Computed values

Task: estimate the r2SCAN+rVV10 result for ZrSn2S6 (C2/m) (remark: without LO-TO splitting).
Answer: top optical phonon 340 cm-1

Task: estimate the r2SCAN+rVV10 result for BaPb2I6 (P-31m) (remark: without LO-TO splitting).
Answer: top optical phonon 113 cm-1

Task: estimate the r2SCAN+rVV10 result for Cs₂SrCl₄ (I4/mmm) (remark: without LO-TO splitting).
Answer: top optical phonon 193 cm-1

Task: estimate the r²SCAN result for CsNbMoO₆ (P4₁) (remark: without LO-TO splitting).
Answer: top optical phonon 927 cm-1

Task: estimate the r²SCAN result for LiSc₂H₃O₂ (R3m) (remark: without LO-TO splitting).
Answer: top optical phonon 1418 cm-1

Q: What does r²SCAN give for CsTlO2 (R-3m) (remark: without LO-TO splitting)?
A: The top optical phonon is 717 cm-1.

Q: What does GGA-PBEsol give for NaAlF₄ (C2) (remark: without LO-TO splitting)?
A: The top optical phonon is 676 cm-1.

Q: What does r²SCAN give for KPaO3 (Pm-3m) (remark: without LO-TO splitting)?
A: The top optical phonon is 439 cm-1.

Q: What does r²SCAN give for Na₂PdC₂ (P3̄m1) (remark: without LO-TO splitting)?
A: The top optical phonon is 1887 cm-1.
When Na2PdC2 (P-3m1) is measured, the highest zone-centre phonon is 1862 cm⁻¹ (powder, Raman).

Task: estimate the r2SCAN+rVV10 result for NbICl4 (C2/c) (remark: without LO-TO splitting).
Answer: top optical phonon 380 cm-1

Task: estimate the r2SCAN+rVV10 result for vacancy-ordered double perovskite Cs₂HfCl₆ (remark: without LO-TO splitting).
Answer: top optical phonon 330 cm-1

Q: What does r²SCAN give for 2H-LiNbS₂ (P6₃/mmc) (remark: without LO-TO splitting)?
A: The top optical phonon is 460 cm-1.

Q: What does r2SCAN+rVV10 give for ordered AsTe₀.₇₅S₀.₂₅ (C2/c) (remark: without LO-TO splitting)?
A: The top optical phonon is 342 cm-1.

Q: What does r²SCAN give for CsGaO2 (P-62c) (remark: without LO-TO splitting)?
A: The top optical phonon is 845 cm-1.

Q: What does r²SCAN give for RbNaMg₂F₆ (Cmcm) (remark: without LO-TO splitting)?
A: The top optical phonon is 508 cm-1.

Task: estimate the HSE result for SrMg2As2 (P-3m1) (remark: without LO-TO splitting).
Answer: top optical phonon 273 cm-1